| compound | space group | method | remark | result | experiment |
|---|---|---|---|---|---|
| Cu3N | Pm-3m | rVV10 | - | lattice constant a 3.852 Å | a = 3.807 Å (ReO3 type) |
| monoclinic MoO₂ | - | vdW-DF-cx | - | lattice constant a 5.537 Å; b 4.870 Å; unit cell dimension c 5.625 Å; lattice angle β 120.19 ° | a = 4.86, c = 2.79 Å (distorted rutile, rutile-type subcell of distorted structure, on the paper's own axes) |
| NaInO₂ | R3̄m | MS2 | - | lattice constant a 3.236 Å; unit cell dimension c 16.320 Å | a = 3.235 Å (rhombohedral delafossite, hexagonal setting) |
| K2Ca(CO3)2 | R-3m | DFT (r2SCAN) | - | lattice constant a 5.381 Å; unit cell dimension c 17.994 Å | a = 5.387, c = 18.16 Å (diffraction) |
| orthorhombic perovskite NaOsO₃ | - | SCAN | - | lattice constant a 5.354 Å; b 7.530 Å; unit cell dimension c 5.289 Å | a = 5.384, b = 7.58, c = 5.328 Å (synchrotron powder XRD, on the paper's own axes) |
| HgF | I4/mmm | optB86b-vdW | - | lattice constant a 3.704 Å; unit cell dimension c 10.973 Å | a = 3.67, c = 10.9 Å (D3_1 type) |
| 1:2 ordered perovskite Ba₃MgTa₂O₉ | - | hybrid DFT (HSE06) | - | lattice constant a 5.771 Å; unit cell dimension c 7.091 Å | a = 5.774, c = 7.095 Å (hexagonal perovskite, ceramic, 298 K) |
| diamond-cubic Ge | Fd3̄m | HSE06+D3 | - | lattice constant a 5.619 Å | a = 5.658 Å (cubic) |
| K₂WO₄ | C2/m | HSEsol | - | lattice constant a 12.289 Å; b 6.087 Å; unit cell dimension c 7.493 Å; lattice angle β 116.05 ° | a = 12.39, b = 6.105, c = 7.56 Å (crystal structure determination, on the paper's own axes) |
| K₂ReH₉ | P6̄2m | DFT (r2SCAN) | - | lattice constant a 9.508 Å; unit cell dimension c 5.516 Å | a = 9.599, c = 5.549 Å (diffraction) |
| kamiokite (Fe₂Mo₃O₈) | - | revPBE+D3 | D3 may have made this false | lattice constant a 5.776 Å; unit cell dimension c 9.955 Å | a = 5.78, c = 10.061 Å (hexagonal polar, 275 K, neutron powder diffraction) |
| vacancy-ordered double perovskite Rb2SnBr6 | Fm-3m | DFT (PBE) | - | lattice constant a 11.002 Å | a = 10.577 Å (single crystal, 101 K, single-crystal X-ray diffraction) |
| chalcostibite CuSbS₂ | - | r²SCAN0 | - | lattice constant a 6.051 Å; b 3.786 Å; unit cell dimension c 14.684 Å | a = 6.016, b = 3.797, c = 14.499 Å (powder XRD, on the paper's own axes) |
| BaCuSeF | P4/nmm | DFT (PBEsol) | - | lattice constant a 4.168 Å; unit cell dimension c 9.037 Å | a = 4.239, c = 9.122 Å |
| A15 Mo₃Al | Pm3̄n | OFR2 | - | lattice constant a 4.929 Å | a = 4.95 Å (A15) |
| C15 YRh₂ | - | DFT (r2SCAN) | - | lattice constant a 7.502 Å | a = 7.488 Å (C15 Cu2Mg type) |